LAK run on Ti5Pd (#123) finished: computed electronic band gap = 0.00 eV
HSE06 run on BaSi7P10 (#1), -1.6% biaxial strain in the (001) plane finished: V/N = 20.0 Å³/atom
HISS run on U2O2Te (I4/mmm) finished: largest atomic spin magnetic moment = 2.068 μ_B
MACE-MPA-0 (machine-learned potential) run on CaWO4 (I41/a), +3% uniaxial strain along [001] finished: strain energy per atom = 3.321 meV/atom, axial stress under uniaxial loading (tensile positive) = 2.632 GPa
LDA run on Au15AgSn4 (#123) finished: N(E) within ~0.4 eV of E_F = 0.340 states/eV per atom
r²SCAN run on InAl4Sb5 (Imm2) finished: computed minimum direct band gap = 1.432 eV
PBEsol run on Ca2LaAsO6 (#14) finished: hole eff. mass (directional harmonic avg.) = 1.866 m0
r²SCAN run on AgCuF6 (#149) finished: R at 589 nm = 39.96 %, RI at 589 nm = 1.846, k (589 nm) = 2.049, RI at 193 nm = 0.784, k (193 nm) = 0.190
B3PW91 run on BeCu2GeS4 (#42) finished: median energy of optical excitations = 7.194 eV
HSE06+D3 run on krypton (#229) finished: electron effective mass m* = 0.53 m0; vs experiment: Kr (solid, Fm-3m): electron mass = 0.5 m_e (from Wannier series of methyl iodide impurity, impurity absorption spectra)
mBJ run on SnO2 (Ama2) finished: electron effective mass m* = 0.66 m0; vs experiment: SnO2 (P42/mnm): electron mass = 0.3 m_e (density-of-states)
MS-B86bl run on TiMo3As8 (#6) finished: computed electronic band gap = 0.00 eV
GLLB-SC run on CsBe4As3 (#123), +3% uniaxial strain along [001] finished: computed minimum direct band gap = 1.493 eV
PBEsol run on Ta3W2Ru (#65) finished: N(E) within ~0.4 eV of E_F = 0.509 states/eV per atom
PBEsol run on Y3Cu4As4 (#71) finished: formation energy from the elements = -0.77 eV per atom
LDA run on AlIrLi2 (#139) (remark: doubtful) finished: N(E) within ~0.2 eV of E_F = 0.418 states/eV per atom, mean magnitude of the group velocity on the Fermi surface = 6.292 10⁵ m/s
GW (G0W0 from r2SCAN) run on Ga8Se5S3 (#156), at 0.5 GPa finished: computed electronic band gap = 2.22 eV
PBEsol run on SiSeO (#144) finished: compression modulus = 42 GPa
PBEsol run on Zr2FeIr2CoGa2 (#115) finished: frequency of the lowest Γ-point optical mode (negative values denote imaginary frequencies) = 96.94 1/cm
HSEsol run on GeTiO3 (#99), at 12 GPa finished: electron effective mass m* = 0.35 m0
r2SCAN+D3(BJ) run on RhSeSO8 (#8), at 4 GPa finished: R at 589 nm = 13.10 %, RI at 589 nm = 2.111, k (589 nm) = 0.195, RI at 193 nm = 1.675, k (193 nm) = 0.828
MS0 run on Nb2Rh2TlSb (#122) finished: V/N = 19.4 Å³/atom
MACE-MPA-0 (machine-learned potential) run on Cu2SnSTe2 (P3m1) (remark: without LO-TO splitting) finished: ω_max(Γ) = 176 1/cm
PBEsol+DMFT run on ZrVMo2N4 (#156) finished: maximum PM-phase persistent d-shell moment = 0.448 μ_B, maximum equal-time d-shell moment = 1.772 μ_B, quasiparticle mass enhancement = 1.381
HSE06 run on CdHg3S4 (#160) finished: computed electronic band gap = 0.71 eV
PBEsol run on potassium hexaiodotellurate (#87) finished: electron effective mass m* = 0.55 m0
PET-OMat-S+D3(BJ) (machine-learned potential) run on 3R-molybdenum disulfide finished: V/N = 17.5 Å³/atom; vs experiment: volume = 17.61 Å³/atom (diffraction)
PBEsol run on Ta4Rh (#87) finished: N(E) within ~0.2 eV of E_F = 0.680 states/eV per atom
HSE06+D3 run on C2HgN2O2 (#64), at 3 GPa finished: computed minimum direct band gap = 4.930 eV; vs experiment: C2HgN2O2 (Cmce) at ambient pressure: optical gap = 4.4 eV (optical measurement)
SevenNet-l3i5 (machine-learned potential) run on Ga7As4Sb3 (#146), on the lattice of In7As4Sb3 finished: isotropic shear modulus μ (Hill approximation) = 21.12 GPa, E_Hill = 46.29 GPa, single-crystal elastic constant C11 = 48.66 GPa, single-crystal elastic constant C12 = 5.25 GPa, single-crystal elastic constant C13 = 3.12 GPa, single-crystal elastic constant C33 = 51.50 GPa
r²SCAN run on Ga2AlNSb2 (P3m1) finished: computed electronic band gap = 0.00 eV
PBEsol run on La2Pd2Au3 (C2/m), -1.5% biaxial strain in the (010) plane finished: N(E) within ~0.2 eV of E_F = 0.431 states/eV per atom, strain energy per atom = 3.231 meV/atom, mean in-plane normal stress in the tension-positive convention = -1.648 GPa